Formula & Space group & Case & Functional & Remark & Result & lab value \\
\hline
K₂UO₄ & Cmmm, #65 & - & r²SCAN+D3(BJ) & without LO-TO splitting & highest phonon wavenumber at q = 0 (without LO–TO splitting) 694 1/cm & - \\
Na3ScCl6 & R-3 & on the lattice of Na3LuCl6 & DD-RSH-CAM & - & computed E_g^dir 8.386 eV & - \\
Cd2SnGeAs4 & I-42m & - & SevenNet-l3i5 (machine-learned potential) & - & enthalpy of formation -0.11 eV/atom & - \\
RuNi₅Cu₄ & P4/mmm, #123 & - & PBEsol & - & electronic DOS in a window of about ±0.2 eV centered on the Fermi energy 1.363 states/eV per atom & - \\
CaLaZn & I4mm, #107 & +0.8% strain applied along the [100] axis & MACE-MPA-0 (machine-learned potential) & - & strain energy 0.268 meV per atom; stress along the uniaxial loading direction (positive for tension) 0.342 GPa & - \\
In₄GaB₂N₇ & Imm2, #44 & - & r2SCAN & - & atomic volume 11.8 Å3/atom & - \\
SrCu₃ & R3̄m, #166 & - & PBEsol+SOC & - & electronic DOS in a window of about ±0.2 eV centered on the Fermi energy 0.393 states/eV per atom & - \\
Sr₄Li₄AsPBi₂ & P6̄m2, #187 & - & PBEsol & - & atomic volume 25.6 Å3/atom & - \\
ZrPtS₄ & C2/m, #12 & - & r²SCAN+D3(BJ) & - & enthalpy of formation -1.12 eV/atom & - \\
Pb₂ZnS₃ & Immm, #71 & - & r2SCAN & - & enthalpy of formation -0.60 eV/atom & - \\
B2 ScSb & - & - & rVV10 & doubtful: it includes the strain energy of another functional's geometry & enthalpy of formation -0.54 eV/atom & ScSb (Fm-3m): formation enthalpy -224 kJ/mol, or -1.161 eV/atom (298 K, direct synthesis calorimetry) \\
LuCuCoP2 & I-4m2 & on the lattice of LaCuCoP2 & PBEsol & - & average nearest-neighbor distance 2.471 angstrom; ⟨d_NN⟩ (Lu site, 16-fold coordination) 3.095 angstrom & - \\